DFT results

Formula  Symmetry  System  Method  Result  measured
trigonal MnAu3Pb2Sn2  P-3m1, #164  -  DFT (r2SCAN)  magnetic moment 0.50 Bohr magnetons per atom  -
Li3N  P6/mmm  -  DFT (r2SCAN)  mean atomic volume 10.9 Å^3/atom  volume 11.36 Å³/atom (diffraction)
trigonal LiCrTe2  P-3m1, #164  -  DFT (r2SCAN)  density 5.54 g/cm³; E_hull (compound itself excluded from the hull) -18 meV per atom; E_coh 3.15 eV/atom  -
orthorhombic Ba3O2Te  Immm, #71  (011)-oriented surface, sites: 1  the study of adsorption in the RPA (on RPBE's orbitals and r2SCAN+rVV10's structures)  hydrogen adsorption energy in the random phase approximation 0.12 eV  -
tetragonal ZnBeS2  P4_12_12, #92  -  hybrid DFT (HSE06)  computed band gap 4.59 eV  -
K5Ti3ON5  C2  -  DFT (r2SCAN)  B_0 48 GPa  -
tetragonal Ni4OsPt10Zn  P4/mmm, #123  (100)-oriented surface  DFT (r2SCAN)  surface energy 2.12 J/m²  -
orthorhombic Hf3NiPt2InSnSb  Imm2, #44  -  DFT (PBEsol)  shear modulus 70 GPa; Young's modulus (Y) 180 GPa  -